Simulation summary

Calculations on orthorhombic Y₂Sc₂As₃S (space group Cmmm) with r2SCAN yield a theoretical density of 4.931 g/cm^3, a nearest-neighbor distance averaged over all atoms of 2.764 Å, a lattice constant a of 7.974 Å, a lattice constant b of 11.12 Å, a lattice parameter c of 3.985 Å and an average distance from Sc to its 6 nearest neighbors of 2.806 Å.
Experimentally, unstrained PbSe (Fm-3m) has a zone-centre TO phonon of 44 cm⁻¹ (300 K). Calculations on rock-salt PbSe (space group Fm-3m) (+2.4% biaxial strain in the (110) plane, other dimensions held) with PBEsol (remark: without LO-TO splitting) yield a highest Γ-point phonon frequency of 38 cm^-1.
With SOGGA11, we obtain for hexagonal CsIrSe₂ (space group P6₃/mmc) an elastic stiffness c13 of 15.67 GPa, an elastic stiffness c33 of 50.58 GPa, an elastic stiffness c44 of 17.93 GPa, a Hill-averaged Poisson ratio of 0.229, a longitudinal acoustic velocity (polycrystalline average) of 3.203 km/s and a speed of sound (shear waves, polycrystal) of 1.899 km/s.
With HSE06, we obtain for trigonal SrCaAu₂Sn₂ (space group P-3m1) a min. optical phonon freq. at Γ (imag. as negative) of 33.98 cm^-1.
Calculations on cubic NbOsP (space group F-43m) with r2SCAN yield an effective mass of electrons of 0.28 m₀.
With MS0, we obtain for TaNiSi4 (space group R-3m) a formation energy per atom of -0.01 eV atom⁻¹.
Calculations on Nb2Ni (space group I4/mcm) with r2SCAN yield a near-Fermi-level density of states (DOS, window half-width ≈ 0.2 eV) of 1.095 states/eV per atom.
Calculations on orthorhombic LaCoO₃ (space group Imma) (on the lattice of LaAlO3) with PBEsol yield a near-Fermi-level density of states (DOS, window half-width ≈ 0.2 eV) of 0.740 states/eV per atom, a spin polarization near EF of -62.80 % and a largest atomic spin magnetic moment of 0.987 μB.
Calculations on monoclinic BePbS₂ (space group C2/m) with PET-OMAD-S (machine-learned potential) yield an average volume per atom of 20.5 Å^3/atom.
With PBEsol, we obtain for Cs₂KCuF₆ double perovskite (-1.6% biaxial strain in the (111) plane) (remark: without LO-TO splitting) a highest Γ-point phonon frequency of 479 cm^-1.
With r2SCAN, we obtain for trigonal Ba₃OSe₂ (space group P-3m1) a min. optical phonon freq. at Γ (imag. as negative) of 47.12 cm^-1.
Calculations on Pt5InP (space group P4/mmm) with PBEsol yield a formation energy per atom of -0.47 eV atom⁻¹.
With PBEsol, we obtain for orthorhombic PbSi₃ (space group Fmm2) a Debye temperature from elastic constants of 279.4 K.
As measured, unstrained GdCuOSe (P4/nmm) has c = 8.707 Å. Calculations on GdCuOSe (space group P4/nmm) (+1.5% uniaxial strain along [100]) with PBEsol yield a lattice parameter c of 8.506 Å, a theoretical density of 8.099 g/cm^3, a nearest-neighbor distance averaged over all atoms of 2.362 Å, a d_min(Se–first shell) of 2.474 Å, a longest Se–X distance (X = first-shell neighbor) of 2.482 Å and an average transverse strain of -0.455 %.
With AM05, we obtain for beta-CoAl (+3% shear strain between [001] and [110]) (remark: without LO-TO splitting) a highest Γ-point phonon frequency of 369 cm^-1.
Calculations on Ba₂FeWO₆ double perovskite (space group Fm-3m) with LAK yield a magnetic moment per atom of 0.40 Bohr magnetons per atom.
With HSE06+BSE, we obtain for rhombohedral MgHfO₃ (space group R-3) a lowest direct exciton binding energy of 0.992 eV, an excitation energy of the lowest-lying bright excitonic state of 5.828 eV and a RI at 589 nm (incl. excitons) of 2.033.
Calculations on monoclinic ordered In₁.₅Al₀.₅Te₃ (space group Cm) with rVV10 yield a near-Fermi-level density of states (DOS, window half-width ≈ 0.2 eV) of 0.229 states/eV per atom.
With r2SCAN, we obtain for CaF2-type NiSi₂ a near-Fermi-level density of states (DOS, window half-width ≈ 0.4 eV) of 0.266 states/eV per atom.
Calculations on Ca2In2O5 (space group I-42m) with PBEsol yield a min. optical phonon freq. at Γ (imag. as negative) of 148.5 cm^-1, an average electronic part of the relative permittivity of 4.443, a n_avg (long-wavelength limit, mean over directions) of 2.108 and an extraordinary minus ordinary refractive index of 0.061.
With r2SCAN, we obtain for TiFe2Co2Au (space group Imm2) (remark: doubtful) an average volume per atom of 13.1 Å^3/atom.
Calculations on GaAl5P5As (space group Cm) (+2% biaxial strain in the (001) plane, other dimensions held) with r2SCAN+D3(BJ) yield a calculated energy band gap of 1.81 eV.
As measured, unstrained SnO (P4/nmm) has a band gap of 0.7 eV (indirect, optical absorption). With DD-RSH-CAM, we obtain for orthorhombic SnO (space group Pmn2₁) (+2.4% shear strain between [100] and [001]) a calculated energy band gap of 2.37 eV.
With HSE12s, we obtain for tetragonal AuBiF₄ (space group I4₁/amd) (remark: without LO-TO splitting) a highest Γ-point phonon frequency of 419 cm^-1.
Calculations on trigonal Y₂ZnAl₃ (space group P3m1) (on the lattice of Y2ZnGa3) with HSE06 yield a near-Fermi-level density of states (DOS, window half-width ≈ 0.2 eV) of 0.390 states/eV per atom.
Calculations on monoclinic PbGe₂Br₆ (space group C2/m) with optB88-vdW (remark: doubtful: it includes the strain energy of another functional's geometry) yield a formation energy per atom of -0.99 eV atom⁻¹.
Calculations on monoclinic Sr₂Ag₂S₂Se (space group C2/m) with PET-OMat-S (machine-learned potential) yield an average volume per atom of 25.9 Å^3/atom.
Calculations on TiNbNi2Zn2 (space group P-3m1) with SevenNet-0 (machine-learned potential) yield an elastic stiffness c44 of 27.91 GPa, a Hill-averaged Poisson ratio of 0.394, a longitudinal acoustic velocity (polycrystalline average) of 5.149 km/s, a speed of sound (shear waves, polycrystal) of 2.156 km/s and a Debye temperature from elastic constants of 301.9 K.
With HSE03, we obtain for hexagonal MgTi₅ (space group P-6m2) (at 10 GPa) a calculated energy band gap of 0.00 eV.
With r2SCAN, we obtain for rhombohedral Al₂B₄N₅P (space group R3) an effective mass of electrons of 0.97 m₀.
Calculations on ZrSi2C3 (space group Imm2) (+3% uniaxial strain along [010]) with HSE06 yield a min. optical phonon freq. at Γ (imag. as negative) of 181.2 cm^-1.
Calculations on orthorhombic SnGeSi₂O₈ (space group Cmm2) with HSE06 (remark: without LO-TO splitting) yield a highest Γ-point phonon frequency of 905 cm^-1.